Computed values

- wurtzite BeO: DFT-PBEsol formation enthalpy -2.85 eV atom⁻¹; vs experiment: formation enthalpy = -145.4 kcal/mol (α, 298 K)
- Cd2AsBr (11-20) (P3m1), 6.2 Å thin film: DFT-PBEsol valence band maximum below the vacuum level 5.09 eV
- Ta2Nb4C3 (Cm), Hf(Ta) (site 2 of 2), substituted fraction x = 1/6: RPBE (remark: doubtful: it includes the strain energy of another functional's geometry) substitution energy -0.01 eV
- GeSb2SeTe3 (R3m), sheet, 1 layer: rev-vdW-DF2 formation enthalpy -0.08 eV atom⁻¹
- PbCd4S5 (010) (C2/m), 3.9 Å thin film: PBE0@PBE calculated band gap Eg 3.47 eV
- In3Ga2P3As2 (R3m), (11-20) surface, 8.2 Å film: HSEsol valence band maximum below the vacuum level 5.54 eV
- Co3RuSi8 (Pm-3m): DFT-PBE cell volume per atom 13.4 Å³/atom
- InGaAlAs3 (P3m1): PET-OMat-S (machine-learned potential) (remark: without LO-TO splitting) maximum zone-center phonon frequency (no LO-TO splitting) 345 1/cm
- corundum-type In2O3 (0001) (R-3c), 12.3 Å thin film: HSE06@PBE CBM depth below vacuum 4.67 eV; vs experiment: In2O3 (Ia-3): electron affinity = 4.5 eV
- HgZnS2 (P3m1): HSE06@PBE calculated band gap Eg 1.45 eV
- Sn3Ge3H2, two-dimensional crystal, Br substituted for the outermost H atoms: DFT-PBEsol avg. NN distance rNN 2.489 Å, thickness d from the bottommost to the topmost atom 14.18 Å, nearest-neighbour separation between a substitutional atom and the host film 2.346 Å
- HfZr2S6 (P-3m1), Ti(Hf), substituted fraction x = 1/4: HSE03 calculated largest gap near EF 1.308 eV, calculated E_LUMO − E_HOMO 1.308 eV
- diaspore (HAlO2), (110) slab, 5.5 Å thin film: DFT-PBEsol (remark: doubtful: the cells may differ in a second way, such as a distortion that only some of them made, so their differences needn't come from the stated change) CBM depth below vacuum 3.60 eV
- TaNbN2 (Imm2): SevenNet-l3i5 (machine-learned potential) formation enthalpy -1.15 eV atom⁻¹
- C15 Au2Bi, V(Bi)^×, gold-rich, 24 atoms/cell: PBE+D3 (remark: doubtful: it includes the strain energy of another functional's geometry) E_f 1.35 eV
- Si3GeN4O2 (P1): DFT-PBEsol ρ 3.280 g/cm^3, avg. NN distance rNN 1.683 Å, cell parameter a 4.926 Å, length of lattice vector b 5.299 Å, lattice parameter c 5.311 Å, mean separation ⟨d⟩ between silicon and its 4 closest neighbors 1.707 Å
- SmScIr4 (F-43m): DFT-PBEsol calculated band gap Eg 0.00 eV
- Ru2Ir, (0001)-oriented film, approximately 13 Å thick, {111} in cubic notation, with iron replacing the outermost ruthenium: PW91 vacuum work function 4.63 eV
- CaN2 (I4/mmm): DFT-PBE density of states within about 0.2 eV of the Fermi energy 0.459 states/eV per atom, mean Fermi velocity ⟨vF⟩ 5.326 10⁵ m/s
- In3As2Sb (P1), Si(In) (site 6 of 6), substituted fraction x = 1/12: PBEsol+D3 (remark: doubtful: it includes the strain energy of another functional's geometry) substitution energy 0.86 eV
- CuRu3 (111) (Pm-3m), 6.5 Å thin film: vdW-DF-cx net magnetic moment μ 0.17 μB per atom
- HfWO4 (F222): DFT-PBE cell parameter a 5.701 Å, length of lattice vector b 5.703 Å, lattice parameter c 9.436 Å, ρ 9.231 g/cm^3, avg. NN distance rNN 2.027 Å, mean separation ⟨d⟩ between hafnium and its 6 closest neighbors 2.100 Å
- KMgScN2 (P-4m2), Bi substituting for Mg, 1 in 8: DFT-r2SCAN (remark: doubtful: it includes the strain energy of another functional's geometry) substitution energy 3.69 eV
- breithauptite (NiSb) (P6_3/mmc), (10-10) slab, 3.4 Å thin film: DFT (LDA) E_surf 1.26 J/m2
- NiCu2Al (11-20) (R-3m), 6.5 Å thin film: DFT-PBEsol avg. NN distance rNN 2.428 Å, film thickness t from the outermost nuclear positions 5.767 Å, separation of the closest pair of atoms 2.291 Å
- AlGa3As3Sb (Pmm2): DFT (LDA) (remark: doubtful: it includes the strain energy of another functional's geometry) excess enthalpy over a mechanical mixture of Pmm2 Al4As3Sb and Pmm2 Ga4As3Sb -5.859 meV/atom
- Mo2SSe3 (Pmn2_1), two-dimensional crystal, 2-layer: r2SCAN+rVV10 (remark: doubtful) valence band maximum below the vacuum level 5.68 eV
- Zr4TiC5 (100) (C2/m), 9.5 Å thin film: PET-MAD-S 1.6 (machine-learned potential) E_surf 3.86 J/m2
- Zr2Rh (I4/mcm), (101) surface, 6.3 Å film: WC density of states within about 0.2 eV of the Fermi energy 1.358 states/eV per atom
- α-Si3N4 (P31c), O substituting for N (site 2 of 4), 1 in 16: PBEsol+D3(BJ) (remark: doubtful: it includes the strain energy of another functional's geometry) substitution energy 1.71 eV
- zinc-blende CdS (F-43m): DFT (LDA) cell volume per atom 24.1 Å³/atom; vs experiment: volume = 24.81 Å³/atom (diffraction)
- HfZrSe4 (P-3m1), I(Se) (site 4 of 4), substituted fraction x = 1/24: MACE-MPA-0+D3(BJ) (machine-learned potential) substitution energy -0.22 eV